## WMo₃Se₅Te₃ [P3m1]
rev-vdW-DF2 results
ΔE_f: -0.46 eV/atom

## Ti₄VCN₄ [R3m]
GGA-PBE results
ΔE_f: -1.46 eV/atom

## YGa₃O₆ [R3]
GGA-PBE results
ΔE_f: -2.18 eV/atom

## YSc2Al2N5 [Imm2]
r2SCAN+rVV10+SOC results
ΔE_f: -1.68 eV/atom

## ScCu₃In₂O₆ [C2/m]
GGA-PBEsol results
ΔE_f: -1.59 eV/atom

## HfTaSSe₃ [P3m1]
GGA-PBE results
remark: doubtful: it includes the strain energy of another functional's geometry
ΔE_f: -1.11 eV/atom

## Ni₃Ag₃Ga₂ [Pmmm]
MACE-MPA-0 (machine-learned potential) results
ΔE_f: -0.02 eV/atom

## Sr₂ZrTiO₆ [P4/mmm]
WC results
remark: doubtful: it includes the strain energy of another functional's geometry
ΔE_f: -3.29 eV/atom

## PdGe [Pmma]
GGA-PBE results
ΔE_f: -0.16 eV/atom

## Cd₂CuO₂Cl₂ [I4/mmm]
DFT-LDA results
ΔE_f: -1.03 eV/atom

## Ni4SiGe3 [Pm]
DFT-LDA results
remark: doubtful: it includes the strain energy of another functional's geometry
ΔE_f: -0.41 eV/atom

## HfGeSi₄N₈ [Pm]
PET-OMat-S (machine-learned potential) results
ΔE_f: -0.96 eV/atom

## Hf₃ZrS₇Se [Cm]
PET-OMat-S+D3(BJ) (machine-learned potential) results
ΔE_f: -1.65 eV/atom

## BaFe₂HfO₆ [R32]
r²SCAN results
ΔE_f: -2.38 eV/atom

## AgCuIn [P3m1]
RPBE results
ΔE_f: 0.10 eV/atom

## HfPtVTe₆ [P3m1]
optB88-vdW results
remark: doubtful: it includes the strain energy of another functional's geometry
ΔE_f: -0.41 eV/atom

## Ta₂Mo₂SSe₇ [P3m1]
rev-vdW-DF2 results
ΔE_f: -0.79 eV/atom

## Ca₂AgInO₄ [P4/mmm]
r²SCAN results
remark: doubtful: it includes the strain energy of another functional's geometry
ΔE_f: -1.86 eV/atom

## Nb₃Sn [P6₃/mmc]
SevenNet-0 (machine-learned potential) results
ΔE_f: -0.10 eV/atom
experiment: NbSn0.3333 (alloy, Pm-3n): formation enthalpy -21.59 kJ/mol, or -0.1678 eV/atom (298 K, Knudsen effusion mass spectrometry at high temperature)

## CeYNi₆B₄ [P6/mmm]
r²SCAN results
remark: doubtful: it includes the strain energy of another functional's geometry
ΔE_f: -0.40 eV/atom

## InBN2 [P3m1]
rev-vdW-DF2 results
ΔE_f: 0.45 eV/atom

## ilmenite TiFeO3 [R-3]
GGA-PBE results
remark: doubtful: it includes the strain energy of another functional's geometry
ΔE_f: -2.31 eV/atom
experiment: formation enthalpy -1232 kJ/mol (ilmenite, 298 K)

## TiWO₅ [Pmn2₁]
GGA-PBE results
ΔE_f: -2.50 eV/atom

## ScGaN₂ [Imma]
revPBE results
remark: doubtful: it includes the strain energy of another functional's geometry
ΔE_f: -0.93 eV/atom

## Li2In2SeS3 [C2]
r2SCAN+D3(BJ)-ATM results
ΔE_f: -1.15 eV/atom

## InTaCl₈ [P2]
PW91 results
remark: doubtful: it includes the strain energy of another functional's geometry
ΔE_f: -1.27 eV/atom

## V2RuNiSi2 [R3m]
GGA-PBE results
remark: doubtful: it includes the strain energy of another functional's geometry
ΔE_f: -0.37 eV/atom

## SnReS₄ [P3m1]
rev-vdW-DF2 results
ΔE_f: -0.33 eV/atom

## Si₂CGe [P3m1]
PBE+D3(BJ) results
remark: doubtful: it includes the strain energy of another functional's geometry
ΔE_f: 0.33 eV/atom

## HfZrTiSe₆ [P3m1]
PBE+D3(BJ) results
ΔE_f: -1.25 eV/atom

## MnFe₂CoGe₂ [P3m1]
MACE-MPA-0 (machine-learned potential) results
ΔE_f: -0.16 eV/atom

## alpha-MgSO₄
DFT-LDA results
ΔE_f: -2.21 eV/atom
experiment: formation enthalpy -1284.9 kJ/mol (298 K)